Calculated properties

| crystal | system | functional | remark | mean atomic volume [Å^3/atom] | experiment |
|---|---|---|---|---|---|
| L12 Co$_3$Ti | biaxial ε$_∥$ = -0.75%, (001) plane | PBEsol | doubtful: the cells may be in different spin or electronic states, so their differences needn't come from the stated change | 11.0 | unstrained Co3Ti (Pm-3m): volume 11.38 Å³/atom (diffraction) |